## 1T-PdTe2
revPBE results
volume: 26 Å^3/atom
experimental value: volume = 23.90 Å³/atom (113 K, diffraction)

## B1 NaI
LDA results
volume: 31 Å^3/atom
experimental value: volume = 33.90 Å³/atom (diffraction)